trigonal SnZr3SSe7 [P3m1] by PET-OMat-S+D3(BJ) (machine-learned potential) -> C44 13.79 GPa
IrVO4 [P-421m] by SevenNet-l3i5 (machine-learned potential) (remark: doubtful: it relaxed to a cell whose proportions differ from the given one's by over 8%) -> C44 71.60 GPa, Poisson's ratio (Voigt–Reuss–Hill average) 0.341
NaCl-type yttrium monosulfide by r²SCAN -> C44 27.45 GPa, Poisson's ratio (Voigt–Reuss–Hill average) 0.287, longitudinal wave velocity of the polycrystalline aggregate 5.911 km/s, transverse sound velocity v_t of the polycrystalline aggregate 3.229 km/s, Debye temperature derived from elastic moduli 388.0 K; vs lab value: C44 = 30 GPa, Poisson's ratio = 0.284 (NaCl type, polycrystal), longitudinal speed of sound = 5.79 km/s (from the elastic constants, on a single crystal), transverse speed of sound = 3.18 km/s (from the elastic constants, on a single crystal), Debye temperature = 387 K (NaCl structure, from elastic constants, from measured elastic constants)
tetragonal ordered In0.5Al0.5Sb [P-4m2] by PET-OMat-S (machine-learned potential) -> C44 29.68 GPa, Poisson's ratio (Voigt–Reuss–Hill average) 0.278, estimated Vickers hardness (empirical correlation) 3.383 GPa, longitudinal wave velocity of the polycrystalline aggregate 3.889 km/s, transverse sound velocity v_t of the polycrystalline aggregate 2.156 km/s, Debye temperature derived from elastic moduli 222.5 K
trigonal In6As5Sb [P3m1] by PET-OMat-S (machine-learned potential) -> C44 21.06 GPa, Poisson's ratio (Voigt–Reuss–Hill average) 0.282, estimated Vickers hardness (empirical correlation) 3.535 GPa, longitudinal wave velocity of the polycrystalline aggregate 3.807 km/s, transverse sound velocity v_t of the polycrystalline aggregate 2.096 km/s, Debye temperature derived from elastic moduli 221.9 K
Fe [Fm-3m] by WC (remark: doubtful) -> C44 263.9 GPa, Poisson's ratio (Voigt–Reuss–Hill average) 0.249, longitudinal wave velocity of the polycrystalline aggregate 7.822 km/s, transverse sound velocity v_t of the polycrystalline aggregate 4.523 km/s, Debye temperature derived from elastic moduli 692.5 K; vs lab value: Fe (Im-3m): Poisson's ratio = 0.28 (welded), longitudinal speed of sound = 5.96 km/s (bulk (plate) velocity), transverse speed of sound = 3220 m/s, Debye temperature = 460 K (calorimetric, fit at T near theta/2)
rhombohedral ordered InP0.2As0.8 [R3m] by PBE+D4 (remark: doubtful) -> C44 22.65 GPa, Poisson's ratio (Voigt–Reuss–Hill average) 0.303, estimated Vickers hardness (empirical correlation) 3.835 GPa, longitudinal wave velocity of the polycrystalline aggregate 4.107 km/s, transverse sound velocity v_t of the polycrystalline aggregate 2.182 km/s, Debye temperature derived from elastic moduli 238.6 K
hexagonal Nb5CN4 [P-6m2] by MACE-MPA-0 (machine-learned potential) -> C44 99.77 GPa
trigonal Ga2CS [P3m1] by GGA-PBE -> C44 32.19 GPa, longitudinal wave velocity of the polycrystalline aggregate 5.740 km/s, transverse sound velocity v_t of the polycrystalline aggregate 3.355 km/s, Debye temperature derived from elastic moduli 431.8 K
Al4TeSe2S [P3m1] by MACE-MPA-0+D3(BJ) (machine-learned potential) -> C44 8.03 GPa, Poisson's ratio (Voigt–Reuss–Hill average) 0.285
tetragonal AlSi2NbO8 [I-4m2] by MACE-MPA-0+D3(BJ) (machine-learned potential) -> C44 8.64 GPa, Poisson's ratio (Voigt–Reuss–Hill average) 0.435
Ge3C [P-4m2] by GGA-PBE -> C44 78.61 GPa, Poisson's ratio (Voigt–Reuss–Hill average) 0.232, estimated Vickers hardness (empirical correlation) 9.047 GPa, longitudinal wave velocity of the polycrystalline aggregate 5.627 km/s, transverse sound velocity v_t of the polycrystalline aggregate 3.323 km/s, Debye temperature derived from elastic moduli 421.5 K
rhombohedral MgZnHfSiO6 [R3] by MACE-MPA-0 (machine-learned potential) -> C44 47.34 GPa, Poisson's ratio (Voigt–Reuss–Hill average) 0.295, longitudinal wave velocity of the polycrystalline aggregate 6.159 km/s, transverse sound velocity v_t of the polycrystalline aggregate 3.320 km/s, Debye temperature derived from elastic moduli 506.9 K
fcc gold by rev-vdW-DF2 -> C44 31.34 GPa, Poisson's ratio (Voigt–Reuss–Hill average) 0.436, longitudinal wave velocity of the polycrystalline aggregate 3.150 km/s, transverse sound velocity v_t of the polycrystalline aggregate 1.060 km/s, Debye temperature derived from elastic moduli 138.2 K; vs lab value: C44 = 42 GPa (cubic, single crystal, 296.5 K), Poisson's ratio = 0.44 (293 K), longitudinal speed of sound = 3.355 km/s (cubic, 0 K), transverse speed of sound = 1.2 km/s (polycrystal, 295 K), Debye temperature = 165 K (fcc)
simple cubic germanium [Pm-3m] by r²SCAN -> C44 17.08 GPa
tetragonal Sr-Mg-Pb compound SrMg2Pb [P4/mmm] by PET-MAD-S 1.6 (machine-learned potential) (remark: doubtful: it relaxed to a cell whose proportions differ from the given one's by over 8%) -> C44 24.04 GPa, Poisson's ratio (Voigt–Reuss–Hill average) 0.342, longitudinal wave velocity of the polycrystalline aggregate 2.978 km/s, transverse sound velocity v_t of the polycrystalline aggregate 1.461 km/s, Debye temperature derived from elastic moduli 156.7 K
tetragonal barium mercury zinc oxide Ba2HgZnO4 [P4/mmm] by GGA-PBE -> C44 11.60 GPa, Poisson's ratio (Voigt–Reuss–Hill average) 0.310, longitudinal wave velocity of the polycrystalline aggregate 3.533 km/s, transverse sound velocity v_t of the polycrystalline aggregate 1.854 km/s, Debye temperature derived from elastic moduli 230.0 K
NbCo2Al [P4/mmm] by SevenNet-0 (machine-learned potential) -> C44 46.89 GPa, Poisson's ratio (Voigt–Reuss–Hill average) 0.405, longitudinal wave velocity of the polycrystalline aggregate 6.140 km/s, transverse sound velocity v_t of the polycrystalline aggregate 2.458 km/s, Debye temperature derived from elastic moduli 351.5 K
trigonal InGa3N3As [P3m1] by PET-OMat-S (machine-learned potential) -> C44 50.45 GPa, Poisson's ratio (Voigt–Reuss–Hill average) 0.289, estimated Vickers hardness (empirical correlation) 7.958 GPa, longitudinal wave velocity of the polycrystalline aggregate 5.472 km/s, transverse sound velocity v_t of the polycrystalline aggregate 2.981 km/s, Debye temperature derived from elastic moduli 397.6 K
L12 NbRu3 by GGA-PBEsol -> C44 187.3 GPa, Poisson's ratio (Voigt–Reuss–Hill average) 0.286, longitudinal wave velocity of the polycrystalline aggregate 6.551 km/s, transverse sound velocity v_t of the polycrystalline aggregate 3.584 km/s, Debye temperature derived from elastic moduli 490.5 K
Al2SeS [P-6m2] by PET-OMat-S+D3(BJ) (machine-learned potential) -> C44 8.94 GPa
rhombohedral chromium niobium nitride CrNbN2 [R-3m] by PET-OMat-S (machine-learned potential) -> C44 135.1 GPa, Poisson's ratio (Voigt–Reuss–Hill average) 0.329, longitudinal wave velocity of the polycrystalline aggregate 7.743 km/s, transverse sound velocity v_t of the polycrystalline aggregate 3.913 km/s, Debye temperature derived from elastic moduli 609.5 K
SnGeSTe [R3m] by PET-OMat-S (machine-learned potential) -> C44 23.22 GPa, Poisson's ratio (Voigt–Reuss–Hill average) 0.259, longitudinal wave velocity of the polycrystalline aggregate 3.147 km/s, transverse sound velocity v_t of the polycrystalline aggregate 1.794 km/s, Debye temperature derived from elastic moduli 197.5 K
rhombohedral zirconium tin hydride ZrSnH4 [R-3m] by MACE-MPA-0 (machine-learned potential) -> C44 39.95 GPa, Poisson's ratio (Voigt–Reuss–Hill average) 0.296, longitudinal wave velocity of the polycrystalline aggregate 5.051 km/s, transverse sound velocity v_t of the polycrystalline aggregate 2.716 km/s, Debye temperature derived from elastic moduli 423.5 K
tetragonal barium calcium tin oxide BaCaSn2O6 [P4/mmm] by MACE-MPA-0 (machine-learned potential) -> C44 69.54 GPa, Poisson's ratio (Voigt–Reuss–Hill average) 0.262, longitudinal wave velocity of the polycrystalline aggregate 6.417 km/s, transverse sound velocity v_t of the polycrystalline aggregate 3.642 km/s, Debye temperature derived from elastic moduli 499.7 K
tetragonal Ti-Ta-Pt-Cu compound Ti3Ta2Pt4Cu [P4mm] by MACE-MPA-0 (machine-learned potential) -> C44 100.2 GPa, Poisson's ratio (Voigt–Reuss–Hill average) 0.331, longitudinal wave velocity of the polycrystalline aggregate 4.540 km/s, transverse sound velocity v_t of the polycrystalline aggregate 2.282 km/s, Debye temperature derived from elastic moduli 304.7 K
TaNbN2 [P3m1] by PET-MAD-S 1.6 (machine-learned potential) -> C44 44.81 GPa, Poisson's ratio (Voigt–Reuss–Hill average) 0.379, longitudinal wave velocity of the polycrystalline aggregate 5.780 km/s, transverse sound velocity v_t of the polycrystalline aggregate 2.551 km/s, Debye temperature derived from elastic moduli 365.0 K
tetragonal copper zinc scandium sulfide CuZn2ScS4 [I-42m] by PET-MAD-S 1.6 (machine-learned potential) -> C44 34.01 GPa
trigonal indium gallium aluminum nitride InGaAl4N6 [P3m1] by PET-OMat-S (machine-learned potential) -> C44 92.82 GPa
tetragonal Al4P2AsSb [P-42m] by SevenNet-0 (machine-learned potential) -> C44 38.92 GPa, Poisson's ratio (Voigt–Reuss–Hill average) 0.317, estimated Vickers hardness (empirical correlation) 4.715 GPa, longitudinal wave velocity of the polycrystalline aggregate 5.969 km/s, transverse sound velocity v_t of the polycrystalline aggregate 3.091 km/s, Debye temperature derived from elastic moduli 360.8 K
rhombohedral lithium bismuthate (LiBiO3) [R-3] by SevenNet-0+D3(BJ) (machine-learned potential) -> C44 13.99 GPa, Poisson's ratio (Voigt–Reuss–Hill average) 0.347
trigonal Co-Ag-Al compound CoAg2Al [P3m1] by PET-OMat-S (machine-learned potential) -> C44 32.83 GPa, Poisson's ratio (Voigt–Reuss–Hill average) 0.346, longitudinal wave velocity of the polycrystalline aggregate 4.315 km/s, transverse sound velocity v_t of the polycrystalline aggregate 2.095 km/s, Debye temperature derived from elastic moduli 282.0 K